Calculated properties

Task: estimate the LDA result for a two-dimensional (2D) nanosheet of InSe.
Answer: electron effective mass m* 0.17 m_e

Q: What does LDA give for a two-dimensional (2D) nanosheet of AsSbSeTe2?
A: The E_vac − E_VBM is 4.7 eV.

Task: estimate the GW (G₀W₀@PBE) result for anatase HfO2.
Answer: calculated bandgap 6.3 eV
In the lab, HfO2 (P21/c) shows a band gap of 5.9 eV.

Task: estimate the MACE-MPA-0+D3(BJ) (machine-learned potential) result for Mg2PbI6 in #160.
Answer: softest optical mode frequency at q = 0 (negative if unstable) 15.24 cm⁻¹

Task: estimate the r2SCAN result for CsNa7Mn2O6 in C2/m.
Answer: maximum local spin moment 4.280 Bohr magnetons

Task: estimate the PBEsol result for ordered Sn0.75Ge0.25O2 in #65.
Answer: longest Sn bond length in the first coordination shell 2.084 Å

Q: What does MACE-MPA-0 (machine-learned potential) give for AlB2-type HfB2 (biaxially strained by +2.4% in the (0001) plane, cell otherwise fixed) (remark: without LO-TO splitting)?
A: The maximum zone-center phonon frequency (no LO-TO splitting) is 667 cm⁻¹.

Task: estimate the vdW-DF-cx result for CuNiV2Sc2 in #123.
Answer: density of electronic states g(E) within roughly 0.2 eV on either side of the Fermi level 0.912 states/eV per atom

Task: estimate the rev-vdW-DF2 result for wurtzite AlP.
Answer: bulk modulus B 83 GPa
When AlP (F-43m) is measured, the bulk modulus is 95 GPa.

Task: estimate the LDA result for Ru2Ni2GeSi in P-6m2.
Answer: density of electronic states g(E) within roughly 0.2 eV on either side of the Fermi level 0.797 states/eV per atom

Q: What does PBEsol give for AgNi in #166?
A: The average v_F is 3.063 10⁵ m/s.

Q: What does PET-OMAD-S (machine-learned potential) give for ordered Cd0.2Zn0.8Te in #119 (under uniaxial strain of +0.5% in the [001] direction)?
A: The volume is 29 Å³/atom.

Task: estimate the SevenNet-0 (machine-learned potential) result for AlLuGa2O6 in #146.
Answer: softest optical mode frequency at q = 0 (negative if unstable) 128.8 cm⁻¹

Q: What does GFN1-xTB (tight binding) give for 2H-WSe2 in #194 (under uniaxial strain of +2% in the [1-100] direction)?
A: The hole conductivity effective mass (directional harmonic mean) is 0.717 m_e, the energy difference ΔE with respect to the unstrained lattice is 3.978 meV per atom and the uniaxial tensile stress (negative in compression) is 3.299 GPa.
Experimentally, WSe2 (monolayer, P63/mmc) has a hole mass of 0.45 m_e (monolayer, temperature dependence of Shubnikov-de Haas oscillation amplitude).

Task: estimate the rigid-ion Morse (force field) result for Zn2MgO3 in #44 (under uniaxial strain of +1.2% in the [001] direction).
Answer: volume 12 Å³/atom

Task: estimate the PBEsol result for In2Pd3Ag3Au2 in #6 (Pm-ordered, unlike-pair fraction 29%).
Answer: E_form -0.1 eV atom⁻¹

Q: What does PBEsol give for ordered Hg0.2Zn0.8S in #160 (strained +3.6% in shear between [0001] and [11-20])?
A: The mean distance to the closest neighbouring atom is 2.336 Å, the shortest S–X distance (X in the first shell) is 2.305 Å and the longest S bond length in the first coordination shell is 2.504 Å.

Q: What does PBEsol give for LiAsF6 in #148 (under uniaxial strain of -2% in the [11-20] direction)?
A: The softest optical mode frequency at q = 0 (negative if unstable) is 88.87 cm⁻¹, the one-third of the trace of the high-frequency dielectric tensor is 2.077 and the static refractive index n(0) averaged over directions is 1.441.

Q: What does PBEsol give for Au5Rb in #191?
A: The volume is 21 Å³/atom.
Experiment gives Au5Rb (P6/mmm) a volume of 21.29 Å³/atom (diffraction).

Task: estimate the PBE result for Nb3Ta3CN5 in #8 (ε_biax = +0.8% in the (001) plane).
Answer: calculated bandgap 0.0 eV

Task: estimate the PBE result for ordered In0.25Ga0.75Sb in #25 (remark: without LO-TO splitting).
Answer: maximum zone-center phonon frequency (no LO-TO splitting) 205 cm⁻¹

Task: estimate the MACE-MPA-0 (machine-learned potential) result for NdOBr in Cmme (+1.5% uniaxial strain along [100]).
Answer: energy difference ΔE with respect to the unstrained lattice 1.500 meV per atom and uniaxial tensile stress (negative in compression) 1.547 GPa

Task: estimate the GW (G₀W₀@PBE) result for NbAlO4 in #115 (at the lattice parameters of ScNbO4).
Answer: calculated bandgap 3.1 eV

Q: What does r2SCAN give for CuNi2S4 in Fd-3m?
A: The density of electronic states g(E) within roughly 0.4 eV on either side of the Fermi level is 0.553 states/eV per atom.

Task: estimate the GW (G₀W₀@PBEsol) result for ZrHf2S6 in #164.
Answer: calculated lowest direct bandgap 2.439 eV

Q: What does PET-MAD-S 1.6 (machine-learned potential) give for ordered Cs0.5Rb0.5F in #123?
A: The G_Hill is 12.48 GPa, the polycrystalline Young's modulus (Hill) is 32.32 GPa, the elastic tensor component C11 is 42.81 GPa, the elastic tensor component C12 is 24.70 GPa, the elastic tensor component C13 is 11.57 GPa and the elastic tensor component C33 is 54.42 GPa.

Task: estimate the PBE result for Hg2Cd2SeTe3 in #8 (remark: doubtful).
Answer: G_Hill 12.31 GPa, polycrystalline Young's modulus (Hill) 33.17 GPa, ν (Hill average) 0.347, longitudinal wave velocity of the polycrystalline aggregate 2.856 km/s, v_t (polycrystal) 1.381 km/s and θ_D^el 141.3 K

Task: estimate the r2SCAN result for AlGa2P3 in #186.
Answer: volume 20 Å³/atom

Task: estimate the WC result for HfTiN2 in P4/mmm.
Answer: density of electronic states g(E) within roughly 0.2 eV on either side of the Fermi level 0.401 states/eV per atom and average v_F 7.465 10⁵ m/s

Q: What does r²SCAN+D4 give for GaP in #166?
A: The volume is 20 Å³/atom.
In experiments on GaP (F-43m), the volume is 20.24 Å³/atom (diffraction).

Task: estimate the PBEsol result for MoW2O9 in #65 (ε_biax = -2% in the (001) plane) (remark: doubtful: the gap is so narrow that the bands may be inverted).
Answer: hole conductivity effective mass (directional harmonic mean) 1.844 m_e

Task: estimate the LDA result for Al2PAs in P-4m2.
Answer: bulk modulus B 81 GPa